Simulation summary

Formula; Symmetry; System; Theory; Remark; Result; experiment
Cs2Fe2O3; I213; -; r2SCAN; -; max. atomic spin moment m_s 3.460 μ_B; -
Hg4S2SeTe; P3m1; -; Stillinger-Weber (force field); -; incompressibility 55 GPa; -
KNO₃ (potassium nitrate); #155; -; PBE; -; average volume per atom 18.0 Å^3/atom; KNO3 (R3m): volume 15.92 Å³/atom (diffraction)
Fe₂Pt₃Ni₃; #99; -; LDA (VWN); -; calculated energy band gap 0.00 eV; -
HfNb₂Si₆; #21; -; r2SCAN; -; formation energy -0.51 eV/atom; -
KScNb₂O₆; #123; -; PBEsol; -; "density of states within about 0.2 eV of the Fermi energy 0.475 states/eV per atom; Hill shear modulus 45.06 GPa; VRH-averaged elastic modulus E 125.5 GPa; single-crystal elastic constant C11 364.4 GPa; single-crystal elastic constant C12 110.1 GPa; single-crystal elastic constant C13 92.65 GPa"; -
In₂GaSb₃; #156; -; RPBE; doubtful; density of states within about 0.2 eV of the Fermi energy 0.022 states/eV per atom; -
LaScAl2O6; P-3m1; +1% biaxial strain in the (10-10) plane; r2SCAN; -; average volume per atom 11.9 Å^3/atom; -
CuCrAsI; #160; -; PBE; -; "ρ_calc 5.760 g/cc; average nearest-neighbor distance 2.453 angstrom; cell parameter a 3.910 angstrom; c-axis lattice parameter 20.73 angstrom; mean distance between the iodine site and the 6 closest atoms 2.868 angstrom"; -
GaAlNSb; #187; -; PBE; -; average v_F 2.962 10⁵ m/s; -
Nb5C2N3; R-3m; +2.4% biaxial strain in the (0001) plane; PBEsol; -; average volume per atom 11.0 Å^3/atom; -
Cd₄SSe₂Te; #156; -; Stillinger-Weber (force field); -; average volume per atom 28.4 Å^3/atom; -
Cs₆OBr₄; #167; -; LDA; doubtful: it includes the strain energy of another functional's geometry; formation energy -2.04 eV/atom; -
Cs2AgAsCl6; P4/mmm; at 6 GPa; LDA; doubtful; density of states within about 0.2 eV of the Fermi energy 0.117 states/eV per atom; -
PbZrTe3; P63/mmc; -; PBEsol; doubtful: it includes the strain energy of another functional's geometry; formation energy -0.39 eV/atom; -
Pb2FeTeO6; Fm-3m; -; SevenNet-l3i5 (machine-learned potential); -; average volume per atom 13.5 Å^3/atom; -
Mg2InGaO5; P63/mmc; -; SevenNet-l3i5 (machine-learned potential); -; "Hill shear modulus 50.71 GPa; VRH-averaged elastic modulus E 135.0 GPa; single-crystal elastic constant C11 201.0 GPa; single-crystal elastic constant C12 108.2 GPa; single-crystal elastic constant C13 91.84 GPa; single-crystal elastic constant C33 215.8 GPa"; -
InGaSSe; R3m; -1.6% biaxial strain in the (0001) plane; MACE-MPA-0+D3(BJ) (machine-learned potential); -; average volume per atom 25.5 Å^3/atom; -
Cr2S3; R-3; -; HSE06; -; calculated energy band gap 1.27 eV; band gap 0.98 eV (powder, UV-Vis absorption)
Co2WMoO8; P2; -; PBEsol+U; -; net magnetization 0.50 μB per atom; -
HfOsSi; #189; +2.4% uniaxial deformation along [11-20], cell otherwise fixed; PET-OMAD-S (machine-learned potential); -; "energy relative to the unstrained structure 9.948 meV/atom; applied uniaxial stress (σ > 0 for tension) 8.413 GPa"; -
CoRuGeSi; #6; -; PBE; -; "ρ_calc 7.993 g/cc; average nearest-neighbor distance 2.391 angstrom; cell parameter a 5.676 angstrom; lattice parameter b 3.033 angstrom; c-axis lattice parameter 6.292 angstrom; β (conventional cell) 90.79 deg"; -
In3GaSe3S; P3m1; +2.4% biaxial strain in the (0001) plane; PBE+D3(BJ); -; out-of-plane strain ε_⊥ for the (0001) orientation -2.051 %; -
BAlN2; P3m1; -; r2SCAN; -; calculated E_g^dir 5.606 eV; -